Computed values

We ran PET-OMat-S+D3(BJ) (machine-learned potential) on Fe₄GeSiTi₂ [#129] ((2,2) superlattice) and found that its compression modulus is 236 GPa.
When BaSrGaNbO6 [F-43m] (1 + 1 superlattice) is calculated with SevenNet-0 (machine-learned potential), the compression modulus is 148 GPa.
We ran GGA-PBEsol on Al₄FeMn [#123] and found that its compression modulus is 153 GPa.
We ran SevenNet-0 (machine-learned potential) on CuInSSe [#81] ((2,2) superlattice) and found that its compression modulus is 53 GPa.
When B₄MoNbReV [#38] ((2,2) superlattice) is calculated with PET-OMAD-S (machine-learned potential), the compression modulus is 274 GPa.
When FeNbV [#59] ((2,2) superlattice) is calculated with LDA, the compression modulus is 236 GPa.
When Al₂Ta₃Zr₃ [#155] is calculated with MACE-MPA-0 (machine-learned potential), the compression modulus is 126 GPa.
We ran GGA-PBEsol on C₂GeSnV₄ [#187] ((1,1) superlattice) and found that its compression modulus is 185 GPa.
When Mo₃Ta₂W₃ [#59] ((2,2) superlattice) is calculated with GGA-PBEsol, the compression modulus is 279 GPa.
We ran HSE12 on Ag₂Cu₂GaInSc₂ [#115] ((1,1) superlattice) and found that its compression modulus is 99 GPa.
When FeMn₂Mo₂ [#83] ((1,1) superlattice) is calculated with SevenNet-l3i5 (machine-learned potential), the compression modulus is 220 GPa.
We ran PET-OMAD-S (machine-learned potential) on BaMgSi₂SrZn [#6] ((2,2) superlattice) and found that its compression modulus is 40 GPa.
When MnRh₂V [#123] ((1,1) superlattice) is calculated with GGA-PBEsol (remark: not the ground state), the compression modulus is 180 GPa.
Experimentally, InN (wurtzite, P63mc) has a bulk modulus of 139 GPa (from measured elastic constants). When InN [#216] is calculated with LDA, the compression modulus is 147 GPa.
When YbPtSb [F-43m] is calculated with GGA-PBEsol, the compression modulus is 97 GPa.
We ran r²SCAN on N₂ScY [#123] ((3,3) superlattice) and found that its compression modulus is 183 GPa.
When Cu₃NiPd₂Pt₂ [#99] ((1,1) superlattice) is calculated with GGA-PBEsol, the compression modulus is 210 GPa.
We ran GGA-PBEsol on VRu3 [Pm-3m] and found that its compression modulus is 306 GPa.
We ran PET-OMat-S (machine-learned potential) on MoRhRuW [#123] ((2,2) superlattice) and found that its compression modulus is 270 GPa.
When FeMn₃Nb₂Ta₂ [#25] ((2,2) superlattice) is calculated with PET-OMat-S (machine-learned potential), the compression modulus is 207 GPa.
When Zr4RhAg [Cmmm] is calculated with PET-OMAD-S (machine-learned potential), the compression modulus is 123 GPa.
We ran PET-OMAD-S (machine-learned potential) on Cu₂GeP₂SiZr₂ [#115] ((1,1) superlattice) and found that its compression modulus is 134 GPa.
When AsBaCo₂Ga [#67] ((2,2) superlattice) is calculated with PET-OMat-S (machine-learned potential), the compression modulus is 60 GPa.
In the lab, SZn (P63mc) shows a bulk modulus of 76 GPa (single crystal). When wurtzite SZn [#186] is calculated with r²SCAN, the compression modulus is 78 GPa.